{"formula": "LiNaClBr", "sg": "R3m", "case": "+3% biaxial strain in the (0001) plane", "xc": "r2SCAN", "mean high-frequency relative permittivity": 2.696}
{"formula": "ordered Sn0.25Si0.75", "sg": "P3m1", "xc": "LDA", "minimum optical phonon frequency ω_min at the Γ point (imaginary modes negative) [cm^-1]": 66.25}
{"formula": "Ti4W2CN", "sg": "P-3m1", "xc": "r2SCAN", "formation energy per atom [eV/atom]": -0.68}
{"formula": "GdFePt", "sg": "Imma", "case": "(001) plane strained biaxially by +2.4%", "xc": "PBE", "first-shell Gd bond distance (max.) [Å]": 3.354, "strain component in the direction normal to (001) [%]": -2.513}
{"formula": "AgCrSeTe", "sg": "R3m", "case": "at a pressure of 2 GPa", "xc": "LDA", "mean density of states in a window of roughly ±0.2 eV centred on EF [states/eV per atom]": 0.428, "mean Fermi velocity ⟨vF⟩ [10⁵ m/s]": 3.567, "spin polarization around the Fermi energy [%]": 98.57, "maximum spin magnetic moment on a single atom [μB]": 2.812}
{"formula": "CsTlCl3", "sg": "Fm-3m", "case": "(001) plane strained biaxially by -2%", "xc": "r2SCAN", "atomic volume [Å³/atom]": 33.7}
{"formula": "ordered Hf0.6Zr0.4C", "sg": "C2/m", "xc": "WC", "mean density of states in a window of roughly ±0.2 eV centred on EF [states/eV per atom]": 0.146}
{"formula": "InGaSeTe", "sg": "P42/mcm", "xc": "LDA", "remark": "doubtful: it includes the strain energy of another functional's geometry", "energy relative to the ordered Ima2 structure [meV atom⁻¹]": 1.627}
{"formula": "Rb2PdC2", "sg": "P-3m1", "observed": "smallest direct gap = 2.77 eV (powder, diffuse reflectance)", "xc": "GW (G0W0 from LDA)", "remark": "doubtful: the result may have an error that comes from the set-up or the analysis", "calculated direct band gap [eV]": 2.376}
{"formula": "Sr2ZrNbO6", "sg": "P4/mmm", "xc": "PBEsol", "atomic volume [Å³/atom]": 13.6}
{"formula": "Sn3Ge3Si4", "sg": "Imm2", "case": "+1.5% uniaxial strain along [010], other dimensions held", "xc": "r²SCAN+rVV10", "mean density of states in a window of roughly ±0.2 eV centred on EF [states/eV per atom]": 0.079}
{"formula": "OsRuB4", "sg": "Pmm2", "case": "(001) plane strained biaxially by -1%", "xc": "MACE-MPA-0 (machine-learned potential)", "atomic volume [Å³/atom]": 8.8}
{"formula": "K3TaNb2O9", "sg": "Cmmm", "xc": "LDA", "calculated VBM–CBM gap [eV]": 1.53}
{"formula": "ordered HfS1.5Se0.5", "sg": "P3m1", "xc": "PBE+D3(BJ)", "crystallographic density Dx [g/cm³]": 6.654, "mean NN distance [Å]": 2.581, "length of lattice vector a [Å]": 3.541, "lattice parameter c [Å]": 12.23, "avg. NN distance at the Hf site (6 neighbors) [Å]": 2.593}
{"formula": "AgF2", "sg": "Fm-3m", "observed": "AgF2 (Pbca): formation enthalpy = -360 kJ/mol (298 K)", "xc": "PBE+D3(BJ)", "formation energy per atom [eV/atom]": -0.93}
{"formula": "wurtzite CdTe", "sg": "P6_3mc", "observed": "CdTe (phase not stated): refractive index = 2.6548 (at 10000 nm, 83.9 K); CdTe (sphalerite, F-43m): electronic permittivity = 7.21", "xc": "PBE+D3(BJ)", "remark": "doubtful", "mean high-frequency relative permittivity": 8.922, "directionally averaged long-wavelength refractive index": 2.987}